Computed values

When RbNbO3 [P4mm] is calculated with r2SCANh, the theoretical E_g^dir is 3.94 eV, the D_calc is 4.66 g/cm3 and the decomposition energy ΔE_d (compound minus competing phases) is 22 meV per atom.
We ran hybrid DFT (HSE06) on WICl [P-1] and found that its theoretical E_g^dir is 2.63 eV.
We ran DFT (r2SCAN) on Li7DyS5 [P3m1] (remark: 4f levels left out) and found that its theoretical E_g^dir is 2.34 eV.
We ran r2SCAN+rVV10 on KAl(SO4)2 (anhydrous potassium alum) [P-3] and found that its theoretical E_g^dir is 7.15 eV.
We ran DFT (r2SCAN) on MnFe(CN)6 [Fm-3m] and found that its theoretical E_g^dir is 0.87 eV.
When α-argentic fluoride is calculated with r2SCAN+rVV10, the theoretical E_g^dir is 0.88 eV. In the lab, it shows a band gap of 2.2 eV (alpha-AgF2, ceramic, spectroscopic ellipsometry).
When ZnMoO4 (zinc molybdenum oxide) [P6_3mc] is calculated with DFT-PBE, the theoretical E_g^dir is 4.45 eV. When ZnMoO4 (P2/c) is measured, the optical gap is 3.17 eV (at an unstated temperature, by optical absorption, on a powder of microcrystals).
We ran hybrid DFT (HSE06) on Tl2Cd3PoTe3 [P2_1/m] and found that its theoretical E_g^dir is 1.04 eV.
We ran hybrid DFT (HSE06) on SbSBr (antimony sulfide bromide) [R-3m] and found that its theoretical E_g^dir is 1.46 eV. When SbSBr (Pnma) is measured, the optical gap is 2.2 eV (approximate, light absorption).
We ran DFT (r2SCAN) on CuAlSi2N4 [Pc] and found that its theoretical E_g^dir is 2.74 eV.
When BaZrF6 (barium fluorozirconate) [Fm-3m] is calculated with hybrid DFT (HSE06), the theoretical E_g^dir is 9.16 eV.
We ran DFT (r2SCAN) on NaAg2TaO4 [P2/c] and found that its theoretical E_g^dir is 2.20 eV.